Simulation summary

| Formula | Symmetry | Case | Theory | Result | observed |
|---|---|---|---|---|---|
| ordered Sn0.75Ge0.25O2 | P21/c | - | r2SCAN | average volume per atom 11 Å^3/atom | - |
| L12 TaCo3 | - | - | r2SCAN | max. atomic moment 0.84 Bohr magnetons; magnetisation μ0M 0.45 T; unsigned degree of spin polarisation at EF 92 %; energy by which FM order is favored over the best competing order 24 meV per magnetic atom | - |
| RuInGa2 | P42/mnm | - | r²SCAN+rVV10 | calculated electronic band gap 0.0 eV | - |
| Ba4Bi5As2 | P2/m | - | r²SCAN+rVV10 | shear modulus of elasticity 12 GPa; Young's modulus of elasticity 34 GPa | - |
| Tl3CdICl4 | C2/m | - | r²SCAN+rVV10 | average volume per atom 31 Å^3/atom | - |
| Ni7Zn4Te2 | P4mm | - | a learned potential, on slabs that it relaxed and DFT didn't | area-weighted surface energy of the Wulff shape (MLIP-relaxed slabs, no DFT relaxation) 1.08 J/m2; percentage area of the dominant form in the equilibrium habit, from slabs optimised with a machine-learned interatomic potential and not DFT 49 %; flatness of the Wulff construction from slabs optimized with a machine-learned interatomic potential and not with DFT 2.28; Wulff shape elongation (MLIP-relaxed slabs, no DFT relaxation) 1; ECS sphericity from MLFF-relaxed slabs without DFT relaxation 0.83 | - |
| Ni2CuAl | I4/mmm | - | r2SCAN | net magnetization 0.0 Bohr magnetons per atom | - |
| Fe6AlMoP8Se8 | P1 | - | r²SCANh | average volume per atom 16 Å^3/atom | - |
| Rb2Si10O21 | P-1 | - | r²SCAN+rVV10 | volumetric mass density 2.72 g cm⁻³; ΔE vs. competing phases 52 meV/atom; cohesive energy Ec 6.26 eV per atom | - |
| Fe2AsSe3 | P21/c | - | r2SCAN | average volume per atom 16 Å^3/atom | - |
| PdB2O4 | I-42d | - | r²SCAN+rVV10 | E_f -2.0 eV per atom | - |
| cubic pyrochlore yttrium pyrogermanate(110) surface | - | - | PBEsol | VBM depth below vacuum 5.8 eV | - |
| ZnGe3O7 | P-1 | - | r2SCAN | calculated electronic band gap 2.4 eV | - |
| Ba2TiO4 | P21/c | - | r²SCAN+U | volumetric mass density 5.14 g cm⁻³; ΔE vs. competing phases -14 meV/atom | density 5.3 g/cm³ (pycnometric) |
| LuB2C2 | P4/mbm | - | r2SCAN | average volume per atom 10 Å^3/atom | volume 9.76 Å³/atom (diffraction) |
| YBi2O4Cl | P4/mmm | - | r²SCAN+U | average volume per atom 17 Å^3/atom | volume 16.46 Å³/atom (diffraction) |
| KZnN | I4/mmm | - | r²SCAN+rVV10 | net magnetization 0.0 Bohr magnetons per atom | - |
| Be5CN2 | P63mc | H at an interstitial site | the study of a defect (r²SCAN, against HSE06's band edges) | defect formation energy (DFE) with EF at the center of the band gap, under defect-favoring growth conditions 2.26 eV | - |
| LuYTe3 | R3m | - | HSE06+D3 | calculated electronic band gap 1.2 eV | - |
| (NH4)2Cd4ClF9 | P21/m | F vacancy defect | the study of a defect in DD-RSH-CAM (with r²SCAN's lattice and size correction) | defect acceptor ionization energy EA − EV from DD-RSH-CAM 6.31 eV | - |
| LiTaO2 | P63/mmc | neutral Ta vacancy | r2SCAN | net magnetic moment of the vacancy supercell relative to the pristine supercell 1 Bohr magnetons | - |
| Hf6Rh7As3Te4(10-11) surface | R3 | - | r2SCAN | E_surf 1.4 J/m2 | - |
| Ti12Os18Ge6H | C2/m | spin-unpolarized | r2SCAN | average volume per atom 14 Å^3/atom | - |
| Cs2Rh3Se4 | Fmmm | - | r2SCAN | volumetric mass density 5.75 g cm⁻³; ΔE vs. competing phases -41 meV/atom; cohesive energy Ec 3.86 eV per atom | - |